Calculated properties

* GeTeSe (space group Pmm2): r2SCAN+rVV10 resistivity–mean free path product along the worst axis 52.1 ×10⁻¹⁶ Ω m²
* Sc8MgNi2 (space group C2/m): DFT (r2SCAN) ΔEf -0.16 eV/atom
* MgMn2SnO6 (space group R3): hybrid DFT (HSE06) calculated energy gap 1.61 eV
* Y4SnAsTe2 (space group P2/m): r2SCAN+rVV10 (remark: metallic, and in good metals electrons carry most of the heat) B/G ratio 1.58, longitudinal sound velocity 4.56 km/s, S-wave velocity VS 2.67 km/s, vm 2.96 km/s, Debye characteristic temperature 290 K, minimum phonon thermal conductivity 0.59 W/(m K)
* Hf2TaFe3 (space group P4/mmm): DFT (r2SCAN) resistivity–mean free path product along the worst axis 18.6 ×10⁻¹⁶ Ω m²
* Ni9SnSb2 (space group P4/mmm): DFT (r2SCAN) principal component of the electric field gradient at the tin site -0.31 ×10²¹ V/m², asymmetry parameter of the electric field gradient at Sn 0.00, principal component of the electric field gradient at the antimony site 0.40 ×10²¹ V/m², asymmetry parameter of the electric field gradient at Sb 0.00, magnitude of CQ(Sb) 5.20 MHz, max. NQR freq. (Sb) 1.56 MHz
* BaBiBS4 (space group P21/m): DFT (r2SCAN) calculated direct gap Eg,dir with spin-orbit coupling included 1.81 eV; vs measured: BaBiBS4 (C2/m): band gap 2.34 eV (experimental value quoted from Geng et al.)
* Ca2Ir3PdGe4 (space group P-4m2): DFT (r2SCAN) reflectance at 450 nm 49 %, reflectance at 550 nm 58 %, reflectance at 633 nm 67 %, reflectance at 650 nm 68 %
* Mn2Al5 (space group C2/m): DFT (r2SCAN) average Mn Bader charge -0.75 e, average Al Bader charge 0.30 e
* ScPt3Ge2 (space group C2/m): DFT (r2SCAN) Sc 3d orbital occupancy per atom 1.8, scandium 3d band centre (filled states only, Fermi level at zero) -2.46 eV, Pt 5d orbital occupancy per atom 9.0, platinum 5d band centre (filled states only, Fermi level at zero) -3.97 eV, Ge 4s orbital occupancy per atom 1.4, germanium 4s band centre (filled states only, Fermi level at zero) -9.77 eV
* Cs2TiP4O13 (space group P-1): DFT (r2SCAN) calculated minimum direct band gap 3.26 eV
* C5H5CoN2S2 (space group P21/c): r2SCAN+rVV10 Bader volume averaged over Co sites 11.4 Å³, Bader volume averaged over C sites 10.6 Å³, Bader volume averaged over N sites 16.9 Å³, Bader volume averaged over H sites 5.8 Å³, Bader volume averaged over S sites 23.0 Å³
* LiRuSn4 (space group I4/mcm): DFT (r2SCAN) absorption cross section per unit volume of a small sphere in water from 400 to 700 nm 9.3 μm²/μm³, absorption cross section per unit volume of a small sphere in water from 700 to 1350 nm 3.3 μm²/μm³
* RbMn(SO4)2 (space group C2/m): hybrid DFT (HSE06) calculated minimum direct band gap 3.07 eV
* La2FeSi2 (space group C2/m): DFT (r2SCAN) V/N 22.9 Å³ per atom
* Ti5VCo6 (space group Immm): DFT (r2SCAN) average Ti Bader charge 1.33 e, average V Bader charge 0.78 e, average Co Bader charge -1.24 e
* SrPdAl9 (space group P63/mmc): DFT (r2SCAN) Pd 4d orbital occupancy per atom 9.3, palladium 4d band centre (filled states only, Fermi level at zero) -5.06 eV, Al 3p orbital occupancy per atom 2.2, aluminum 3p band centre (filled states only, Fermi level at zero) -3.75 eV
* Na3SbS3 (space group P213): DFT (r2SCAN) electron effective mass 1.20 mₑ
* C7H13CoN12 (space group P-1): r2SCAN+rVV10 calculated energy gap 2.22 eV
* YScIr (space group C2/m): DFT (r2SCAN) hyperbolic bandwidth 0.00 eV, mean ε2 over 800–2500 nm (interband only, no Drude term) 28
* Gd2Cu(SeO3)4 (space group P21/c): r2SCAN+U E above hull 0.0 meV/atom, mass per unit volume 5.26 g/cm³
* Ir2ZnGe (space group P4/mmm): DFT (r2SCAN) DOS at EF with SOC 0.30 per eV per atom
* Sc2AsO (space group R-3m): DFT (r2SCAN) bulk modulus 122 GPa
* RbCuTe (space group C2/m): hybrid DFT (HSE06) calculated energy gap 1.43 eV
* Mg2Al3Sn (space group R-3m): DFT (r2SCAN) ε″ (interband, 0.5 eV) 97, ε″ (interband, 0.75 eV) 78, ε″ (interband, 1 eV) 75, ε″ (interband, 1.25 eV) 50, ε″ (interband, 1.5 eV) 41, ε″ (interband, 2 eV) 30
* Ra2CaReO6 (space group Fm-3m): DFT (r2SCAN) Ra 6d PDOS at EF (states/eV/Ra atom) 0.079, Ca 3d PDOS at EF (states/eV/Ca atom) 0.11, Re 5d PDOS at EF (states/eV/Re atom) 1.87, O 2p PDOS at EF (states/eV/O atom) 0.19
* La4Mn5Si4O22 (space group C2/m): r2SCAN+U elastic modulus c44 43.6 GPa, elastic modulus c55 54.6 GPa, elastic modulus c66 67.1 GPa, elastic modulus c15 3.8 GPa, elastic modulus c25 2.6 GPa, elastic modulus c35 3.7 GPa
* LiAg2RhBr6 (space group R3): r2SCAN+rVV10 calculated minimum direct band gap 1.37 eV
* KY2CuBr8 (space group P-1): r2SCAN+rVV10 K 3p orbital occupancy per atom 6.0, band center ε_3p − E_VBM of occupied K states -13.15 eV, Y 4d orbital occupancy per atom 1.6, Cu 3d orbital occupancy per atom 9.8, band center ε_3d − E_VBM of occupied Cu states -0.49 eV, Br 4p orbital occupancy per atom 5.4
* Cu4GaGe (space group Cmcm): DFT (r2SCAN) Cu–Ga nearest-neighbor distance 2.45 Å, shortest Cu–Cu distance 2.50 Å, Cu–Ge nearest-neighbor distance 2.53 Å
* MgCr2F12 (space group P-1): r2SCAN+U+rVV10 effective hole mass in the layer plane 11 mₑ, DOS effective mass m*_DOS (holes) 9.1 mₑ, VB effective density of states at 300 K 6.9e+20 per cm³, E(VB) − E(VB−1) in the spin channel of the valence-band maximum 0.01 eV, energy offset to the valence-band maximum of the other spin channel 1.43 eV
* KIr(HF2)F4 (space group P1): DFT (r2SCAN) K 3p orbital occupancy per atom 6.0, band center ε_3p − E_VBM of occupied K states -11.83 eV, Ir 5d orbital occupancy per atom 6.5, band center ε_5d − E_VBM of occupied Ir states -3.21 eV, H 1s orbital occupancy per atom 0.3, band center ε_1s − E_VBM of occupied H states -9.52 eV